Computed values

MgLa2SiO6 (I4/m), +1.2% biaxial strain in the (001) plane by DFT (r2SCAN) => volume 11.2 Å³ per atom
Hg$_{3}$Mg$_{2}$O$_{5}$ (I4/mmm, #139) by mBEEF => density of states within about 0.2 eV of the Fermi level 0.262 states/eV per atom
alpha-Sn (Fd-3m, #227) by PBEsol+SOC => volume 35.1 Å³ per atom [measured: volume 34.19 Å³/atom (diffraction)]
ZnSr$_{2}$Ge$_{3}$ (Cm, #8) by PET-OMat-S (machine-learned potential) => lowest optical phonon at the zone centre (negative if imaginary) 57.40 cm⁻¹
Ga$_{2}$SrBaSi$_{2}$ (P4mm, #99) by DFT-PBEsol => density of states within about 0.2 eV of the Fermi level 0.433 states/eV per atom, Drude plasma energy (mean over directions) 4.804 eV, Drude plasma energy (in the basal plane) 5.748 eV, Drude plasma energy (along c) 1.780 eV, resistivity times mean free path, ρλ (mean over directions) 17.85 10⁻¹⁶ Ω m², resistivity times mean free path, ρλ (in the basal plane) 12.91 10⁻¹⁶ Ω m²
Al$_{3}$GaAsSb$_{3}$ (R3m, #160) by optB88-vdW (remark: doubtful: it includes the strain energy of another functional's geometry) => formation energy -0.27 eV per atom
HfZrSi (P4/nmm) by DFT (r2SCAN) => volume 19.2 Å³ per atom
Pd$_{5}$Ti (Cmmm, #65) by WC => volume 14.6 Å³ per atom